DFT results

DFT (r2SCAN) gives AlBAs2 (P-4m2) (at 6 GPa) a computed direct band gap of 0.922 eV. DFT (LDA) predicts that Sr2PdO3 (Immm) (remark: doubtful: the gap is so narrow that the bands may be crossed or inverted) has a computed direct band gap of 0.473 eV. HSE06@PBE gives rhombohedral LaAlO3 (R-3c) (at 9 GPa) a computed direct band gap of 5.606 eV. In experiments on LaAlO3 (R-3c) at ambient pressure, the band gap is 5.6 eV (single crystal, optical measurement). r2SCAN+rVV10 predicts that ScAlN2 (R-3m) (on the lattice of InAlN2) has a computed direct band gap of 3.030 eV. GLLB-SC gives SrZn2P2 (P-3m1) a computed direct band gap of 1.510 eV. Measurements on SrZn2P2 (P-3m1) find a smallest direct gap of 1.89 eV (powder, diffuse reflectance). GW (G₀W₀@PBE) predicts that TlI (Fm-3m) has a computed direct band gap of 2.819 eV. In experiments on TlI (Cmcm), the band gap is 2.87 eV (single crystal, 2 K, polarised reflectance). HSE06@PBE gives InAlP2 (P-4m2) a computed direct band gap of 2.526 eV. Experimentally, Al0.5In0.5P (alloy, F-43m) has a smallest direct gap of 2.61 eV (film, 6e+17 carriers per cm³, p-type cladding layer in laser structure, photoreflectance). PBE0@PBE predicts that BeTe (F-43m) (at 2 GPa) has a computed direct band gap of 5.088 eV. In the lab, BeTe (F-43m) at ambient pressure shows a smallest direct gap of 4.1 eV (298 K).